Computed values

[HSE06] Ir2Mo3O12 [R-3c]: volume = 17.4 Å³ per atom
[r2SCAN] LaB2 [P6/mmm]: volume = 13.8 Å³ per atom
[r2SCAN] cubic Fe7Co8Al [Pm-3m, cubic]: volume = 11.4 Å³ per atom
[r2SCAN] Hf4Ta3Pb2C6 [P-3m1]: volume = 14.8 Å³ per atom
[r2SCAN+rVV10] Ca2Mg2RuO2 [I4/mmm]: volume = 14.9 Å³ per atom
[r2SCAN] Na6LaSb3 [R-3m]: volume = 27.2 Å³ per atom
[r2SCAN] hexagonal InBO3 [P6_3/m, hexagonal]: volume = 10.7 Å³ per atom [measured: InBO3 (R-3c): volume = 10.36 Å³/atom (296 K, diffraction)]
[r2SCAN] K2Li4Au3 [I4/mmm]: volume = 24.2 Å³ per atom
[r2SCAN+rVV10] triclinic NaLiSi10O21 [P-1, triclinic]: volume = 13.1 Å³ per atom
[r2SCAN+U] orthorhombic LiCrSiO4 [Pnma, orthorhombic]: volume = 9.6 Å³ per atom
[r2SCAN+rVV10] monoclinic La2MgPtO6 [P2_1/c, monoclinic]: volume = 12.3 Å³ per atom
[r2SCAN] monoclinic MnNb11As2Te14 [Pm, monoclinic]: volume = 25.5 Å³ per atom
[r2SCAN+rVV10] SbAsS3 [P21/c]: volume = 24.9 Å³ per atom
[r2SCAN] rhombohedral SrY2Rh9 [R-3m, rhombohedral]: volume = 17.4 Å³ per atom
[r2SCAN] triclinic Pt14CuGe [P-1, triclinic]: volume = 15.1 Å³ per atom
[r2SCAN+rVV10] monoclinic Pd3AuNb2Te12 [C2/m, monoclinic]: volume = 27.1 Å³ per atom
[HSE06+D3] tetragonal K7AsS2 [I4/mmm, tetragonal]: volume = 30.9 Å³ per atom
[r2SCAN] SrMgB2O5 [P21/c]: volume = 11.2 Å³ per atom
[r2SCAN] rhombohedral SrLaAlGeO6 [R3, rhombohedral]: volume = 11.0 Å³ per atom
[r2SCAN] triclinic Na13Nb4O17 [P-1, triclinic]: volume = 12.2 Å³ per atom
[r2SCAN] HfTi3O8 [P21]: volume = 11.3 Å³ per atom
[r2SCAN+U] monoclinic CsLiNi12Sb2O18 [Cm, monoclinic]: volume = 11.6 Å³ per atom
[r2SCAN] orthorhombic Sc3Mn4Fe14In4Sn14 [Amm2, orthorhombic]: volume = 17.4 Å³ per atom
[r2SCAN] Ca4La6IrPd39Al10 [Pmmm]: volume = 16.7 Å³ per atom